First-principles data

La2PTe (R3m), (11-20) surface, 4.2 Å film by DFT (r2SCAN) -> work function 3.11 eV
delafossite CuLaO2 (R-3m), Ge substituting for Cu, substitution level 1/8 by hybrid DFT (HSE06) -> substitutional energy 1.08 eV
La2AgCu4Ge3 (P-4m2), Zn substituting for Ge (4-fold site), 1 in 12 by r2SCAN+SOC (remark: doubtful: it includes the strain energy of another functional's geometry) -> substitutional energy 0.50 eV
ordered Sr1.25Ca0.75Ni (P1) by hybrid DFT (HSE06) -> D(E) averaged from about 0.4 eV below to about 0.4 eV above E_F 0.629 states/eV per atom
IrCrVSi(110) slab (F-43m), t_film = 8.2 Å by v2-sregTM (remark: doubtful) -> work function 4.78 eV
Cu3Au-type Pt3Mn, Li substituting for Pt, substitution level 1/24 by DFT (PBEsol) -> D(E) averaged from about 0.4 eV below to about 0.4 eV above E_F 0.862 states/eV per atom, degree of spin polarisation around E_F 40.82 %, cell spin magnetic moment 32.76 μB, maximum local spin moment 3.741 μB
In2Zn2S5 (R3m) by HISS -> calculated largest spacing between adjacent energy levels near the Fermi level 1.230 eV, calculated E_LUMO − E_HOMO 1.230 eV [lab value: band gap 2.65 eV (IIIa, 77 K, direct, E perpendicular to c, reflection)]
Sn2Mo2S5Se3 (Cm), sheet, 1 layer by rVV10 (remark: doubtful) -> hole effective mass (harmonic mean over directions) 0.707 m₀
A-type Y2O3 by DFT (PBEsol) -> cell volume per atom 13.3 Å3/atom [lab value: Y2O3 (Ia-3): volume 14.87 Å³/atom (diffraction)]
BiCr4Se8 (R-3m) by DFT (r2SCAN) -> D(E) averaged from about 0.4 eV below to about 0.4 eV above E_F 0.352 states/eV per atom, degree of spin polarisation around E_F 74.80 %, maximum local spin moment 3.139 μB
Rh2Pd (I4/mmm), Ni substituting for Rh, 1 in 18 by OFR2 (remark: doubtful: it includes the strain energy of another functional's geometry) -> substitutional energy 0.12 eV
Co3Fe5(100) slab (I4/mmm), t_film = 4.0 Å by HISS -> calculated band-gap energy 0.00 eV
AlAu5Mg (P4/mmm) by OFR2 -> D(E) averaged from about 0.4 eV below to about 0.4 eV above E_F 0.284 states/eV per atom
CuKH2(110) slab (C2/m), t_film = 8.3 Å by DFT (PBEsol) -> E_vac − E_VBM 3.33 eV
SnCoRhTi(110) slab (F-43m), t_film = 8.7 Å by rVV10 (remark: not the ground state) -> D(E) averaged from about 0.2 eV below to about 0.2 eV above E_F 0.776 states/eV per atom, degree of spin polarisation around E_F 2.25 %, maximum local spin moment 0.772 μB
SnIn2TeO8 (Cmmm) by hybrid DFT (HSE06) -> calculated minimum vertical band gap 2.558 eV
stannite CdAg2GeSe4 (I-42m), Mg substituting for Ag, substitution level 1/8 by DFT (PBEsol) -> substitutional energy -1.58 eV
InYSe2 (R-3m), Hf substituting for Y, substitution level 1/7 by MACE-MPA-0 (machine-learned potential) -> substitutional energy 1.72 eV
Fe5Ni6Ge (Immm), (001) surface, 15.7 Å film by DFT (r2SCAN) -> surface energy per unit area 2.55 J/m2
InPd2Sb(001) slab (P21/c), t_film = 15.4 Å by N12 -> D(E) averaged from about 0.2 eV below to about 0.2 eV above E_F 0.385 states/eV per atom
UPt (R-3m), (11-20) surface, 8.5 Å film by DFT-LDA -> magnetic moment per atom 0.44 μB per atom
Mn5Si3-type Y5Si3, Pd substituting for Si, substitution level 1/12 by DFT (r2SCAN) -> D(E) averaged from about 0.4 eV below to about 0.4 eV above E_F 0.634 states/eV per atom
CrSeI (P21/m), 2D form, number of layers: 2 by hybrid DFT (HSE06) -> E_vac − E_VBM 5.85 eV
RhCo (I41/amd), (001) surface, 12.9 Å film by DFT (PBEsol) -> work function 5.00 eV
Ba6Pt2Au (P-31m), (10-10) surface, 20.5 Å film by DFT (r2SCAN) -> work function 2.27 eV
BiCaO2Cl(110) slab (P21/m), t_film = 10.2 Å by DFT (r2SCAN) -> surface energy per unit area 0.51 J/m2
CuPt6Fe (P4/mmm), Ru substituting for Fe, substitution level 1/4 by DFT (r2SCAN) -> D(E) averaged from about 0.4 eV below to about 0.4 eV above E_F 0.820 states/eV per atom, degree of spin polarisation around E_F -3.57 %, cell spin magnetic moment 16.98 μB, maximum local spin moment 3.579 μB
Al2Ti(010) slab (Pmmn), t_film = 3.7 Å by SG4 -> D(E) averaged from about 0.2 eV below to about 0.2 eV above E_F 1.217 states/eV per atom
Co3Ru3Mo2 (P-6m2), neutral Mo vacancy (site 1 of 2), 24-atom supercell, elemental reference states by DFT (PBEsol) (remark: doubtful: the cells may be in different spin or electronic states, so their differences needn't come from the stated change) -> formation enthalpy 3.91 eV
Ba2Pt2Al (R-3m), (11-20) surface, 6.5 Å film by DFT (r2SCAN) -> work function 2.26 eV
α-NiS(10-10) slab, t_film = 8.8 Å by DFT-LDA -> D(E) averaged from about 0.2 eV below to about 0.2 eV above E_F 0.718 states/eV per atom
Cu2LaF6(010) slab (C2/m), t_film = 4.1 Å by DFT (PBEsol) -> D(E) averaged from about 0.2 eV below to about 0.2 eV above E_F 0.610 states/eV per atom, degree of spin polarisation around E_F -100 %, maximum local spin moment 0.405 μB